Computed values

* δ′-NbN, (11-20) surface, slab thickness = 6.0 Å: vdW-DF-cx (remark: doubtful: it includes the strain energy of another functional's geometry) surface energy γ 3.17 J/m2
* tetragonal Sr₂CuO₄ (strontium copper oxide) [I4/mmm]: r2SCAN (remark: doubtful) DOS within ~0.2 eV of E_F 0.239 states/eV per atom
* trigonal HfSTe [P3m1]: PBE+D3(BJ) formation energy from the elements -1.25 eV/atom
* trigonal TiCuAl intermetallic [P3m1]: PBE lattice constant a 2.779 angstrom, cell parameter along the c axis 6.728 angstrom
* rhombohedral Sb₂STe₂ [R3m], V_Te⁰ center (3-fold site), 35-atom supercell, elemental reference states: PET-OMat-S+D3(BJ) (machine-learned potential) defect formation energy 1.39 eV
* trigonal In₂AlP₂As [P3m1], (11-20) surface, slab thickness = 4.1 Å: PET-OMAD-S+D3(BJ) (machine-learned potential) surface energy γ 0.81 J/m2
* tetragonal AlCu intermetallic [P4/mmm], (110) surface, slab thickness = 6.0 Å: r2SCAN (remark: doubtful: it includes the strain energy of another functional's geometry) surface energy γ 1.32 J/m2
* Ti2NbCAs2 [P3m1], Zr substituting for Ti (6-fold site), 1 in 8: SevenNet-0 (machine-learned potential) substitution energy E_sub -0.24 eV
* orthorhombic Ga [Cmce], Pb_Ga center, 3.12% Pb doping, +2.4% biaxial strain in the (100) plane: PBE DOS within ~0.4 eV of E_F 0.272 states/eV per atom
* orthorhombic Fe₃CoNi₂Sn₆ intermetallic [Cmmm]: PBE formation energy from the elements -0.08 eV/atom
* CuAu-ordered GaP₀.₅As₀.₅ [P-4m2], V_P⁰ center, 32-atom supercell, elemental reference states: PBEsol (remark: doubtful: it includes the strain energy of another functional's geometry) defect formation energy 3.17 eV
* hexagonal K₂CdZnBi₂ intermetallic [P-6m2], (11-20) surface, slab thickness = 7.2 Å: r2SCAN ionisation energy 3.88 eV
* tetragonal Ni₃Zn₂Ga intermetallic [P4/mmm], (110) surface, slab thickness = 7.9 Å: PBE mean nearest-neighbour (NN) spacing 2.453 angstrom, slab thickness d between the centres of the outermost atoms 6.559 angstrom, shortest interatomic distance d_min 2.370 angstrom
* VPt3 [Pm-3m], (111) surface, 8.9 Å film: PBEsol work function Φ 5.35 eV
* orthorhombic K₃AuGe₄ (potassium gold germanide) [Pmmn], (100) surface, slab thickness = 6.6 Å: PBEsol E_vac − E_CBM 2.07 eV
* SnGe4C [P3m1], Ga substituting for Sn, 1 in 4: LDA DOS within ~0.4 eV of E_F 0.146 states/eV per atom
* karrooite (MgTi₂O₅): PBEsol lattice constant a 3.728 angstrom, lattice parameter b 9.715 angstrom, cell parameter along the c axis 9.991 angstrom, volumetric mass density 3.671 g/cc, mean nearest-neighbour (NN) spacing 1.887 angstrom, shortest interatomic distance d_min 1.806 angstrom; vs expt.: a = 3.745, b = 9.749, c = 9.991 Å (powder XRD, on the paper's own axes), density = 3.58 g/cm³
* Bi2Sb2Se3Te3, neutral Sb vacancy (next to 1 Se and 5 Te) in a sheet, 20-atom cell: PBE vertical distance between the top and bottom atoms 7.549 angstrom, average outward displacement of the defect's nearest neighbors -0.051 angstrom, max. displacement of host atoms 1.308 angstrom
* hexagonal PaPt₃ intermetallic [P6₃/mmc]: MACE-MPA-0 (machine-learned potential) formation energy from the elements -1.05 eV/atom
* WNbO4 [Cmmm], (010) surface, 7.0 Å film: PBE DOS within ~0.2 eV of E_F 0.467 states/eV per atom
* wurtzite BeO, V_Be⁰ center, 36 atoms per supercell: LDA net spin magnetic moment per cell 2 μB, maximum local spin moment 0.226 μB
* InSb-I, (110) surface, slab thickness = 9.4 Å: PBE ionisation energy 4.57 eV; vs expt.: ionisation energy = 4.77 eV (single crystal, (110) face, 300 K, p-type, 5e14 cm-3, photoelectric emission)
* rhombohedral ScGaMgO₄ (scandium gallium magnesium oxide) [R3m], (11-20) surface, slab thickness = 8.3 Å: PBE surface energy γ 1.14 J/m2
* orthorhombic ordered K₀.₆Na₀.₄Cl [Immm]: LDA theoretical minimum direct energy gap 4.688 eV
* B2 NiAl [Pm-3m]: LDA (remark: doubtful: it includes the strain energy of another functional's geometry) formation energy from the elements -0.67 eV/atom; vs expt.: formation enthalpy = -133 kJ/mol (give or take 0.018, at room temperature, by solution calorimetry)
* monoclinic Sn₂PtS₃Se₃ [Cm], sheet, 1-layer-thick film: rVV10 formation energy from the elements -0.30 eV/atom
* fcc Ru: r2SCAN+rVV10 mean atomic volume 13.5 Å³ per atom; vs expt.: Ru (P63/mmc): volume = 13.55 Å³/atom (diffraction)
* orthorhombic VW₂Si₆ (vanadium tungsten silicide) [Immm], (001) surface, slab thickness = 9.5 Å: r2SCAN work function Φ 4.89 eV
* tetragonal ZrTiCoSi₂ (zirconium titanium cobalt silicide) [I-4m2], (100) surface, slab thickness = 5.7 Å: r2SCAN (remark: doubtful) work function Φ 4.06 eV
* WN [P63mc], (10-10) surface, 10.0 Å film: PBEsol surface energy γ 1.38 J/m2
* monoclinic TiSnSe₂Te₂ [Pm], Sn_Ti⁰ center, 24 atoms per supercell: rev-vdW-DF2 DOS within ~0.4 eV of E_F 0.505 states/eV per atom
* Co3Cu2 [C2/m], (001) surface, 3.9 Å film: SevenNet-l3i5 (machine-learned potential) surface energy γ 1.63 J/m2